Crystal & Symmetry & System & experiment & Functional & Remark & Result \\
\hline
HfBa$_{2}$Te$_{4}$ & I4/mmm & biaxially strained by +2.4% in the (001) plane & - & PET-OMat-S (machine-learned potential) & - & energy difference ΔE with respect to the unstrained lattice 9.045 meV/atom; mean in-plane stress σ$_{∥}$ (positive = tensile) 1.500 GPa \\
Bi$_{2}$AsSb$_{3}$Se$_{4}$Te$_{5}$ & - & 2D slab, uniaxial ε = +1.2% along the shortest lattice translation & - & LDA & - & lattice parameter along the a axis 4.139 Å; length of lattice vector b 21.27 Å; average nearest-neighbour interatomic distance 2.872 Å; thickness between the outermost atoms 7.054 Å; shortest Se–neighbor distance in the first coordination shell 2.756 Å; maximum distance from Se to its first-shell neighbors 3.059 Å \\
HfSi3O8 & C2 & -0.8% uniaxial strain along [001] & - & PET-OMAD-S (machine-learned potential) & - & energy difference ΔE with respect to the unstrained lattice 0.131 meV/atom; uniaxial stress (+ tensile, − compressive) -0.284 GPa \\
laffittite (HgAgAsS$_{3}$) & - & - & - & LDA & - & average electron effective mass 0.79 m0 \\
Ga$_{2}$InBN$_{4}$ & P3m1 & under an applied pressure of 12 GPa & - & r2SCAN & - & m$_{h}$* (harmonic average over directions) 0.586 m0 \\
TiSnPb$_{2}$O$_{6}$ & P4/mmm & - & - & PW91 & - & calculated E$_{gap}$ 1.86 eV \\
cubic perovskite TiBaO$_{3}$ & - & biaxially strained by +2% in the (111) plane & unstrained TiBaO3 (Pm-3m): volume 12.86 Å³/atom (diffraction) & PBE & - & atomic volume 13.5 A^3/atom \\
Nb2CN & P4/nmm & -1.6% uniaxial strain along [001] & - & PET-OMAD-S (machine-learned potential) & - & energy difference ΔE with respect to the unstrained lattice 4.165 meV/atom; uniaxial stress (+ tensile, − compressive) -7.987 GPa \\
ZnCd$_{2}$Se$_{3}$ & P3m1 & - & - & PET-OMAD-S (machine-learned potential) & - & atomic volume 26.2 A^3/atom \\
Cr$_{2}$YRbO$_{6}$ & P4/mmm & -3.6% strain along [100], no Poisson relaxation & - & RPBE & - & net magnetization 0.40 μ_B/atom \\
CoPtSi & Pm & - & - & MACE-MPA-0 (machine-learned potential) & - & lowest optical-branch frequency at the BZ center (negative for an imaginary mode) 55.03 1/cm \\
Zn$_{3}$CdSSe$_{3}$ & R3m & +2% uniaxial strain parallel to [1$\bar{1}$00] & - & PBEsol & - & calculated E$_{gap}$ 0.96 eV \\
Mo$_{6}$WC$_{7}$ & P$\bar{6}$m2 & under an applied pressure of 6 GPa & - & revTPSS & - & electronic DOS in a window of about ±0.4 eV centered on the Fermi energy 0.206 states/eV per atom \\
SnCuO$_{2}$ & P4mm & - & - & r²SCAN+rVV10 & doubtful & electronic DOS in a window of about ±0.2 eV centered on the Fermi energy 0.352 states/eV per atom; mean Fermi speed 3.851 10⁵ m/s \\
In6Sn & C2/m & -1.5% biaxial strain in the (001) plane & - & SCAN & doubtful: the k-mesh, or the interpolation on it, may be too coarse & electronic DOS in a window of about ±0.2 eV centered on the Fermi energy 0.423 states/eV per atom \\
Hf3SnS3Se5 & P3m1 & - & - & PBE+D3(BJ) & - & atomic volume 23.6 A^3/atom \\
SnZrO$_{4}$ & Pc & - & - & HSE06 & - & calculated direct band gap 4.856 eV \\
GaIn$_{3}$Se$_{4}$ & P3m1 & biaxially strained by -2% in the (10$\bar{1}$0) plane & - & PBE+D3(BJ) & - & lattice parameter c 16.15 Å; volumetric mass density 5.564 g/cm3; average nearest-neighbour interatomic distance 2.602 Å; shortest Ga–neighbor distance in the first coordination shell 2.519 Å; maximum distance from Ga to its first-shell neighbors 2.612 Å; lattice strain Δd/d$_{0}$ of the (10$\bar{1}$0) planes 1.097 % \\
marshite (CuI) & - & - & volume 29.08 Å³/atom (diffraction) & PBE & doubtful & atomic volume 28.5 A^3/atom \\
CoFe$_{2}$V & P4/mmm & - & - & PBEsol & doubtful & electronic DOS in a window of about ±0.2 eV centered on the Fermi energy 1.012 states/eV per atom; mean Fermi speed 2.184 10⁵ m/s; spin polarization near the Fermi level -63.22 %; largest atomic spin magnetic moment 1.787 μ_B \\
CuAu-I ordered InGaAs$_{2}$ & P$\bar{4}$m2 & - & - & LDA & without LO-TO splitting & maximum zone-center phonon frequency (no LO-TO splitting) 245 1/cm \\
VNbTaSi$_{6}$ & P2 & - & - & SevenNet-l3i5 (machine-learned potential) & without LO-TO splitting & maximum zone-center phonon frequency (no LO-TO splitting) 402 1/cm \\
L12 FePd$_{3}$ & - & biaxially strained by +2.4% in the (001) plane & unstrained FePd3 (Pm-3m): saturation moment per atom 1.09 μB (experimental moment per formula unit) & PBE & - & net magnetization 1.06 μ_B/atom \\
WNbS$_{4}$ & - & 2D slab, under an in-plane biaxial strain of +2.4% & - & AM05 & - & electronic DOS in a window of about ±0.2 eV centered on the Fermi energy 0.414 states/eV per atom; energy difference ΔE with respect to the unstrained lattice 16.48 meV/atom; average in-plane stress (tensile positive) 3.515 N/m \\
orthorhombic BaCaZr$_{2}$O$_{6}$ & #25 & with the lattice vectors of BaSrZr$_{2}$O$_{6}$ & - & PBEsol & - & average nearest-neighbour interatomic distance 2.160 Å; avg. NN distance at the Ca site (12 neighbors) 2.902 Å \\
TaNb$_{2}$VS$_{8}$ & Cmmm & - & - & PBE & - & atomic volume 19.9 A^3/atom \\
PbAg$_{2}$GeTe$_{4}$ & Ama2 & biaxially strained by -0.8% in the (001) plane & - & TPSS & - & atomic volume 31.0 A^3/atom \\
SnSi5C6 & P3m1 & +1.2% biaxial strain in the (0001) plane & - & PBE & - & atomic volume 11.7 A^3/atom \\
SnVS$_{4}$ & - & 2D slab, uniaxial ΔL/L$_{0}$ = -2% along the in-plane direction orthogonal to a shortest lattice vector & - & PBEsol & - & calculated E$_{gap}$ 0.00 eV \\
Al$_{2}$InBP$_{4}$ & P3m1 & - & - & r2SCAN & - & calculated direct band gap 0.383 eV \\
Mo$_{4}$Ru & I4/mmm & - & - & LDA & doubtful: it includes the strain energy of another functional's geometry & formation enthalpy 0.25 eV/atom \\
SiO$_{2}$ & P6$_{2}$22 & +2% uniaxial strain parallel to [0001] & unstrained SiO2 (phase not stated): band gap 9.0 eV (300 K) & HSE06@PBE & - & calculated E$_{gap}$ 7.48 eV \\